{"compound": "Sn2O3", "space_group": "P42/m", "method": "r2SCAN", "net moment [μB/atom]": 0.0}
{"compound": "Cu2CdI4", "space_group": "I-42m", "method": "HSE06+D3", "net moment [μB/atom]": 0.0}
{"compound": "GdBO3", "space_group": "Pnma", "method": "r2SCAN", "remark": "the magnetic order is undecided", "net moment [μB/atom]": 0.0, "lab value": "GdBO3 (C2/c): saturation moment per atom 1.32 μB (powder, 2 K, magnetisation saturated in 9 T)"}
{"compound": "Tb2HfN2S2", "space_group": "P2/m", "method": "r2SCAN", "remark": "4f moments left out", "net moment [μB/atom]": 0.0}